Computed values

LiZn2GaPb (I-4m2, No. 119) / vdW-DF-C09 / atomic volume: 21.4 Å3/atom
Ta4Nb5 (P-3m1, No. 164) / PBEsol / E_form: -0.01 eV atom⁻¹
IrCu (R-3m, No. 166) / HSE06 / lowest zone-center optical phonon frequency (negative if imaginary): 117.0 cm⁻¹
InGa3NP2As (Pmm2), +3% biaxial strain in the (001) plane, other dimensions held / PBEsol / lowest zone-center optical phonon frequency (negative if imaginary): 75.55 cm⁻¹
Ag2Cu2TiTe4 (I-42m, No. 121), -1.5% (001) biaxial strain / r2SCAN / atomic volume: 26.2 Å3/atom
Ca3Zn2Ga (P4/mmm), +1% biaxial strain in the (100) plane / HSE06 (remark: without LO-TO splitting) / highest optical phonon frequency at Γ: 179 cm⁻¹
Y3AgAl5 (P-62m, No. 189) / LDA / E_form: -0.54 eV atom⁻¹
Ni5Li (P4/mmm, No. 123) / PBEsol / magnetic moment per atom: 0.46 μB/atom
Na3H2F (I4/mmm) / HSE06 / lowest zone-center optical phonon frequency (negative if imaginary): 128.2 cm⁻¹
c-boron nitride, under uniaxial strain of -2.4% in the [001] direction / TPSS / theoretical direct band gap: 8.990 eV; vs measured: BN (hexagonal (layered), P63/mmc): smallest direct gap 6.42 eV (film, 300 K, photocurrent excitation spectroscopy)
Pb3S2Se (C2/c, No. 15) / PBEsol / elastic Debye temperature θD: 221.1 K
BaSr2In (I4/mmm) / PET-OMat-S (machine-learned potential) / bulk modulus K: 13 GPa